Computed values

- orthorhombic In$_{4}$GaP$_{2}$As$_{3}$ (space group Imm2), (100) in-plane biaxial strain of +2%: DFT-PBEsol volume 27.2 Å^3/atom
- face-centered cubic Ir, P = 10 GPa: PET-OMAD-S (machine-learned potential) volume 13.7 Å^3/atom; vs experiment: Ir (Fm-3m) at ambient pressure: volume 14.15 Å³/atom (diffraction)
- hexagonal MoCrS$_{4}$ (space group P$\bar{6}$m2), (0001) in-plane biaxial strain of +2.4%: SevenNet-0+D3(BJ) (machine-learned potential) volume 16.8 Å^3/atom
- α-MgSO$_{4}$, -0.75% axial strain in the [010] direction: DFT-PBEsol volume 11.0 Å^3/atom; vs experiment: unstrained MgSO4 (Cmcm): volume 10.96 Å³/atom (4 K, diffraction)
- orthorhombic ordered AlP$_{0.25}$As$_{0.75}$ (space group Amm2): DFT-PBEsol volume 22.3 Å^3/atom
- rutile RuO$_{2}$: DFT (r2SCAN) volume 10.4 Å^3/atom; vs experiment: volume 10.46 Å³/atom (diffraction)
- trigonal ordered ScTe$_{0.5}$Se$_{0.5}$ (space group P3m1), (0001) in-plane biaxial strain of +1.6%: PBE+D3(BJ) volume 24.3 Å^3/atom
- orthorhombic S (space group Cmmm): DFT (r2SCAN) volume 17.0 Å^3/atom; vs experiment: S (Fddd): volume 25.76 Å³/atom (298 K, diffraction)